Calculated properties

[r2SCAN meta-GGA] trigonal ordered Mg1.5Zn0.5Au in P-3m1: E_form = -0.46 eV atom⁻¹
[r2SCAN meta-GGA] tetragonal ZrSiSe in P4/nmm: atomic volume = 18.8 Å^3/atom; vs experiment: volume = 18.30 Å³/atom (diffraction)
[r2SCAN meta-GGA] orthorhombic Sr2ZnSbP in Cmc2_1: electronic contribution to the dielectric constant from r2SCAN = 8.62
[AMSET without the carriers' screening of phonons (r²SCAN's bands fitted to HSE06's, with spin-orbit coupling)] tetragonal ordered Mg0.5Hg0.5S in P-4m2: Fröhlich scattering fraction for holes in the impurity-free crystal at 600 K = 95 %, thermoelectric power factor (PF) anisotropy ratio, best/worst axis, with hole doping optimized for the best axis (AMSET, T = 600 K) = 1.8, p-type PF_max (AMSET, best axis, 600 K) = 9.1 μW/(cm K²), hole conductivity σp from AMSET (10¹⁹ holes/cm³, 600 K) = 5 S/cm, AMSET-calculated mobility at 600 K for a hole concentration of 10¹⁹ cm⁻³ = 3 cm²/(V s)
[r2SCAN meta-GGA] monoclinic AuInSe2 in Cc: atomic volume = 27.9 Å^3/atom
[HSEsol] tetragonal Sr2Cu2ZnO2S2 in I4/mmm: atomic volume = 15.3 Å^3/atom
[anisotropic Eliashberg theory in r²SCAN] Mo3Al2Si4 in C2: superconducting transition temperature from anisotropic Eliashberg theory in r2SCAN, including any correction for spin-orbit coupling = 0.9 K
[phonons alone in PBEsol, with the spins held in order, at 300 K] cubic MnCu4Sn in F-43m: phonon-limited electron MFP at 300 K = 15.2 nm, phonon contribution to the electrical resistivity at 300 K = 18.16 μΩ·cm